DFT results

## Li5SbO5 (space group C2/m)
HSE06 results
enthalpy of formation: -1.92 eV atom⁻¹

## RbIn2BrCl2 (space group Immm)
optB86b-vdW results
enthalpy of formation: -1.24 eV atom⁻¹

## Pt3Al (space group Pm-3m)
r2SCAN results
enthalpy of formation: -0.72 eV atom⁻¹
measured: Pt3Al (P4/mbm): formation enthalpy = -280 kJ/mol (quoted from the de Boer 1988 and Pretorius 1991 compilations)

## rhombohedral Ge2O3 (space group R-3, No. 148)
r2SCAN+rVV10 results
enthalpy of formation: -1.61 eV atom⁻¹

## tetragonal BeCdSiO4 (space group I-4, No. 82)
r2SCAN results
enthalpy of formation: -2.54 eV atom⁻¹

## AcBO3 (space group P21/m)
r2SCAN results
enthalpy of formation: -3.35 eV atom⁻¹

## rhombohedral WV2LiO6 (space group R3, No. 146)
r2SCAN results
enthalpy of formation: -2.45 eV atom⁻¹

## rhombohedral RhLiH2 (space group R-3m, No. 166)
r2SCAN results
enthalpy of formation: -0.32 eV atom⁻¹

## monoclinic Nb2CsHO5 (space group P2, No. 3)
r2SCAN results
enthalpy of formation: -2.34 eV atom⁻¹

## MgFe2Co2Si3 (space group P-4m2)
r2SCAN results
enthalpy of formation: -0.23 eV atom⁻¹

## monoclinic S3Cl2 (space group C2/c, No. 15)
r2SCAN+rVV10 results
enthalpy of formation: -0.17 eV atom⁻¹

## WNiIr2 (space group Cmcm)
PBEsol results
enthalpy of formation: -0.24 eV atom⁻¹

## Bi2ClF5 (space group Cm)
optB86b-vdW results
enthalpy of formation: -2.25 eV atom⁻¹

## rhombohedral InMgBr3 (space group R-3, No. 148)
optB86b-vdW results
enthalpy of formation: -1.15 eV atom⁻¹

## tetragonal BiMgBaCl (space group P4/nmm, No. 129)
r2SCAN+rVV10 results
enthalpy of formation: -1.63 eV atom⁻¹

## orthorhombic NaSbTe2 (space group Fdd2, No. 43)
HSE06 results
enthalpy of formation: -0.51 eV atom⁻¹

## monoclinic Al2Be2S5 (space group C2, No. 5)
r2SCAN results
enthalpy of formation: -1.21 eV atom⁻¹

## rhombohedral BiPbPd3Dy2 (space group R3m, No. 160)
r2SCAN results
enthalpy of formation: -0.85 eV atom⁻¹

## tetragonal GaCuSi2As4 (space group I-4, No. 82)
r2SCAN+rVV10 results
enthalpy of formation: -0.20 eV atom⁻¹

## tetragonal AuCl (space group P4_2/ncm, No. 138)
vdW-DF-cx results
enthalpy of formation: -0.22 eV atom⁻¹
measured: AuCl (I41/amd): formation enthalpy = -35.2 kJ/mol, or -0.182 eV/atom (298 K)

## Cs2LiPS4 (space group C2)
r2SCAN results
enthalpy of formation: -1.20 eV atom⁻¹

## ZrTe (space group P-6m2)
r2SCAN results
enthalpy of formation: -1.04 eV atom⁻¹

## Na3LuF6 (space group Pc)
r2SCAN results
enthalpy of formation: -3.52 eV atom⁻¹

## BaSrTi2O6 (space group R3m)
r2SCAN results
enthalpy of formation: -3.42 eV atom⁻¹